DFT results

AK13 gives CdO4Rb2Zr [I-4] a mean electronic relative permittivity of 2.887, a long-wavelength refractive index (mean over directions) of 1.699 and a birefringence (extraordinary less ordinary index) of -0.052.
r2SCAN gives Ag2O6TeZr [R3] an electron effective mass of 0.39 electron masses.
r2SCAN predicts that B1 aluminium nitride has a mean lattice thermal conductivity at 300 K of 80.20 W/(m K) and a mean lattice thermal conductivity at 300 K with a single isotope of each element of 80.26 W/(m K). In experiments on AlN (phase not stated), the thermal conductivity is 185 W/(m K) (ceramic, sintered with 5% YF3, yttrium aluminate second phase).
N12 gives RaGa2H6 [R3m] a calculated band gap of 2.71 eV.
PBEsol gives In2Rh [Cmc21] (uniaxial [001] strain of -1.5%) (remark: without LO-TO splitting) a highest zone-center phonon of 230 cm⁻¹.
PET-OMat-S (machine-learned potential) gives Al3CaGe [Cm] (remark: doubtful) a shear modulus (Hill average) of 9.63 GPa, a Young's modulus (Hill average) of 27.31 GPa, a Poisson's ratio (Hill average) of 0.418, a longitudinal speed of sound in a polycrystal of 4.698 km/s, a transverse speed of sound in a polycrystal of 1.759 km/s and an elastic Debye temperature of 216.6 K.
PBEsol predicts that NaInO2 [I-42d] (remark: doubtful: it relaxed to a cell whose proportions differ from the given one's by over 8%) has a static dielectric constant of 7.6.
r2SCAN+SOC gives AsCa4P2Rb [P4/mmm] a formation energy of -1.06 eV per atom.
LDA (VWN) gives CsLiSe [P4/nmm] (remark: doubtful) an electron effective mass of 0.61 electron masses.
r2SCAN+SOC predicts that ordered Ga0.25Al0.75As0.25Sb0.75 [P3m1] has a formation energy of -0.28 eV per atom.
r2SCAN gives CdO (cadmium(II) oxide) [R3m] a volume of 16.3 Å³ per atom. In the lab, CdO (Fm-3m) shows a volume of 12.95 Å³/atom (diffraction).
HSE03 predicts that KNbS2 [P-6m2] has a calculated smallest direct gap of 1.505 eV.